Si$_{2}$GeO$_{6}$ [C2, monoclinic] | rigid-ion Morse (force field) | θ$_{D}$ from elastic constants: 443.1 K
BeGaSiN$_{3}$ [Cc, monoclinic] | DFT (r2SCAN) | θ$_{D}$ from elastic constants: 921.6 K
Ba$_{2}$Cu$_{2}$O$_{3}$ [C2/m, monoclinic] | SG4 | θ$_{D}$ from elastic constants: 224.2 K
RuCo$_{2}$Cu$_{4}$Au$_{2}$ [Immm, orthorhombic] | PET-OMat-S (machine-learned potential) | θ$_{D}$ from elastic constants: 292.1 K
Ba$_{2}$CaF$_{6}$ [Immm, orthorhombic] | DFT (PBEsol) | θ$_{D}$ from elastic constants: 298.8 K
Cu2ZnCl4 [I-42m] | DFT (PBEsol) | θ$_{D}$ from elastic constants: 197.6 K
MgPbS$_{2}$ [R$\bar{3}$m, rhombohedral] | DFT (PBEsol) | θ$_{D}$ from elastic constants: 298.2 K
Mn$_{3}$Cr$_{2}$Fe$_{3}$Co$_{3}$Si$_{5}$ [R3m, rhombohedral] | MACE-MPA-0 (machine-learned potential) | θ$_{D}$ from elastic constants: 567.1 K
Zr2PtNi [Pmn21] | SevenNet-l3i5 (machine-learned potential) | θ$_{D}$ from elastic constants: 201.1 K
ordered MgSe$_{0.5}$S$_{0.5}$ [Fmm2, orthorhombic] | PET-MAD-S 1.6 (machine-learned potential) | θ$_{D}$ from elastic constants: 205.2 K
Na$_{2}$AgTl$_{3}$S$_{6}$ [C2/m, monoclinic] | DFT (PBEsol) | θ$_{D}$ from elastic constants: 230.2 K
ordered Hf$_{2}$Al$_{0.75}$Ga$_{0.25}$N [R$\bar{3}$m, rhombohedral] | PET-OMat-S (machine-learned potential) | θ$_{D}$ from elastic constants: 352.7 K
ZrPtNi$_{3}$Pd [R3m, rhombohedral] | DFT (r2SCAN) | θ$_{D}$ from elastic constants: 394.5 K
AgAlSiTeSe3 [P1] | hybrid DFT (HSE06) | θ$_{D}$ from elastic constants: 221.5 K
AuAg$_{6}$In$_{2}$ [C2/m, monoclinic] | DFT (PBEsol) | θ$_{D}$ from elastic constants: 201.1 K
NaLiPb$_{2}$S$_{3}$ [Cm, monoclinic] | PET-MAD-S 1.6 (machine-learned potential) | θ$_{D}$ from elastic constants: 198.1 K
NiAu$_{2}$Zn [P4mm, tetragonal] | DFT (PBEsol) | θ$_{D}$ from elastic constants: 201.1 K
Y$_{3}$GeTe$_{2}$ [Immm, orthorhombic] | DFT (PBEsol) | θ$_{D}$ from elastic constants: 283.3 K
Sc4CSe3 [Cmmm] | hybrid DFT (HSE06) | θ$_{D}$ from elastic constants: 468.5 K
Ti$_{3}$Ir$_{2}$NiIn$_{2}$Al [Amm2, orthorhombic] | DFT (PBEsol) | θ$_{D}$ from elastic constants: 372.0 K
BaSrSn$_{3}$O$_{8}$ [Cm, monoclinic] | rigid-ion Morse (force field) | θ$_{D}$ from elastic constants: 336.2 K
Cs$_{3}$InBr$_{4}$ [I4/mmm, tetragonal] | DFT (PBEsol) | θ$_{D}$ from elastic constants: 113.6 K
Cs2Ca2H2ClF3 [Fmmm] | PET-MAD-S 1.6 (machine-learned potential) | θ$_{D}$ from elastic constants: 317.2 K
ordered Rb$_{0.5}$K$_{0.5}$AgCl$_{3}$ [P$\bar{1}$, triclinic] | DFT (PBEsol) | θ$_{D}$ from elastic constants: 145.7 K
TaCu$_{2}$Co$_{3}$Al$_{3}$ [Amm2, orthorhombic] | EAM (force field) (remark: doubtful: it relaxed to a cell whose proportions differ from the given one's by over 8%) | θ$_{D}$ from elastic constants: 189.6 K
Cd5S3SeTe [Imm2] | DFT (PBEsol) | θ$_{D}$ from elastic constants: 193.5 K
CsKNa2Se2 [P21/m] | MACE-MPA-0 (machine-learned potential) | θ$_{D}$ from elastic constants: 188.8 K
ZrIrGe [Pnma, orthorhombic] | DFT (r2SCAN) | θ$_{D}$ from elastic constants: 373.7 K [measured: Debye temperature 374 K (polycrystal, calorimetric, T^3 term of low-temperature specific heat)]
Sr$_{2}$MgBi$_{2}$ [Cmc2$_{1}$, orthorhombic] | DFT (r2SCAN) | θ$_{D}$ from elastic constants: 181.2 K
Ba4In2Te5Se3 [P1] | PET-OMAD-S (machine-learned potential) | θ$_{D}$ from elastic constants: 149.1 K
In4GaAs4Sb [Cm] | MACE-MPA-0+D3(BJ) (machine-learned potential) | θ$_{D}$ from elastic constants: 210.0 K
Y$_{2}$CoIn [Cmcm, orthorhombic] | PET-OMat-S (machine-learned potential) | θ$_{D}$ from elastic constants: 220.9 K